DFT results

* tetragonal WSi2, tin dopant on a silicon site (Sn_Si), 1/18 substitution: PBEsol near-Fermi-level density of states (DOS, window half-width ≈ 0.4 eV) 0.139 states/eV per atom
* NiFe (Cccm), (001) surface, 3.7 Å film: PBE surface energy per unit area 2.25 J/m²
* (10-10) wurtzite GaAs surface (P63mc), film 6.9 angstroms in thickness: LDA average nearest-neighbor distance 2.395 Å, distance between the top and bottom atomic planes of the slab 5.115 Å, shortest interatomic distance 2.360 Å
* CdIn2Se4 (P-42m), neutral O interstitial, 28-atom cell: PBE computed maximum bandgap in the neighbourhood of the Fermi energy 0.856 eV, computed E_gap (HOMO-LUMO) 0.856 eV; vs measured: undoped CdIn2Se4 (P-42m): band gap = 1.55 eV (photocurrent spectral response in a photoelectrochemical cell)
* (010) CaCd2C3N6 surface (C2/m), film 16.0 angstroms in thickness: r2SCAN average nearest-neighbor distance 1.509 Å, distance between the top and bottom atomic planes of the slab 14.40 Å, shortest interatomic distance 1.226 Å
* Si3C2Ge (P21): PBE cell parameter a 3.237 Å, b lattice parameter 5.580 Å, lattice parameter c 9.030 Å
* NiIr3 (Pm-3m): rSCAN (remark: doubtful) alloy formation energy referenced to the Fm-3m phases of iridium and nickel 72.89 meV atom⁻¹
* TiCoNi2Al2 (Amm2), neutral missing aluminum atom (v_Al) (next to 4 Al, 4 Co, 4 Ni and 2 Ti), 24-site supercell, all Δμ = 0 relative to the elemental phases: PBEsol ΔEf 3.07 eV
* 2H-WS2, two-dimensional structure, 1-layer: LDA (VWN) computed band-gap energy 1.87 eV; vs measured: WS2 (P63/mmc): band gap = 2.14 eV (film, 1 layer)
* (110) chalcopyrite-type LiPN2 surface, film 4.8 angstroms in thickness: PBE+D3(BJ) IP 5.64 eV
* (100) TiNbGe2Si2 surface (C2), film 4.3 angstroms in thickness: PBE near-Fermi-level density of states (DOS, window half-width ≈ 0.2 eV) 0.484 states/eV per atom
* cubic V3Si, hafnium dopant on a vanadium site (Hf_V), 1/24 substitution: LAK (remark: doubtful: it includes the strain energy of another functional's geometry) substitutional energy 1.30 eV
* Li2TaNbO6 (R3), neutral missing oxygen atom (v_O) (site 1 of 2), 40-atom simulation cell: PBE average displacement of first-nearest-neighbor atoms away from the defect site 0.061 Å, maximum host-atom displacement Δr_max 0.149 Å
* AgGaOS (Pmm2), chlorine dopant on a sulfur site (Cl_S), with 25% chlorine: LDA near-Fermi-level density of states (DOS, window half-width ≈ 0.4 eV) 0.137 states/eV per atom
* Ti8Al4CN3 (P-3m1), gallium dopant on an aluminum site (Ga_Al) (site 1 of 2), with 25% gallium: optB88-vdW near-Fermi-level density of states (DOS, window half-width ≈ 0.4 eV) 0.445 states/eV per atom
* ScNbSe2Te2, tin dopant on a scandium site (Sn_Sc) in a sheet, with 16.7% tin: PBE out-of-plane distance between the outermost atoms 3.828 Å, mean dopant-site bond length (CN = 6) 2.933 Å, relative change in area per atom 1.249 %
* Ta3Ni2Si (Fd-3m): r2SCAN near-Fermi-level density of states (DOS, window half-width ≈ 0.4 eV) 0.778 states/eV per atom
* (100) CaZn2Si2 surface (Imm2), film 6.1 angstroms in thickness: SevenNet-0 (machine-learned potential) surface energy per unit area 0.56 J/m²
* BaHCl (P4/nmm), (100) surface, 10.9 Å film: PBE electron affinity 1.19 eV
* Pt3NiSi4 (Pm), neutral nickel interstitial (Ni_i), 32-atom simulation cell: PBE near-Fermi-level density of states (DOS, window half-width ≈ 0.4 eV) 0.269 states/eV per atom
* Sr2CoNiO5 (P4/mmm): PBE cell parameter a 5.527 Å, lattice parameter c 3.668 Å, calculated density 5.524 g cm⁻³, average nearest-neighbor distance 2.036 Å, average distance d_avg from Sr to the 10 nearest atoms 2.698 Å
* CdCl2 (R-3m), two-dimensional structure, 1-layer: PBE+D3 IP 8.02 eV
* Mg3ZnCd2Te6 (Cm): PBEsol mean electronic dielectric constant ε∞ 7.149, static refractive index n(0) averaged over directions 2.674
* (10-11) CaAl2Si2-type BaCd2As2 surface, film 10.6 angstroms in thickness: PET-OMat-S (machine-learned potential) surface energy per unit area 0.30 J/m²
* (001) SiS2 surface (Pa-3), film 11.4 angstroms in thickness: HSE06 (remark: doubtful: the cells may differ in a second way, such as a distortion that only some of them made, so their differences needn't come from the stated change) IP 6.07 eV
* (010) TiSi surface (Cmmm), film 12.6 angstroms in thickness: PBE average nearest-neighbor distance 2.643 Å, distance between the top and bottom atomic planes of the slab 10.64 Å, shortest interatomic distance 2.642 Å
* ZrSi2N4 (Imma): GFN1-xTB (tight binding) volume per atom 10.1 Å³/atom
* (100) Zr3RhCu2 surface (Cmmm), film 6.8 angstroms in thickness: PBEsol average nearest-neighbor distance 2.698 Å, distance between the top and bottom atomic planes of the slab 4.670 Å, shortest interatomic distance 2.647 Å
* epsilon-InSe (P-6m2), sheet, 2 layers: HSEsol electron affinity 4.42 eV; vs measured: InSe (layered, R3m): electron affinity = 4.45 eV (few layers)
* Ga2TeSe, sheet: PBE+D4 (remark: doubtful) IP 5.44 eV
* Ta2ZrN3 (P-6m2), Cl substituting for N (site 3 of 4), 16.7% Cl: PBEsol near-Fermi-level density of states (DOS, window half-width ≈ 0.4 eV) 0.568 states/eV per atom
* Ga2Al2PN3 (I-42m): PET-OMat-S (machine-learned potential) K0 138 GPa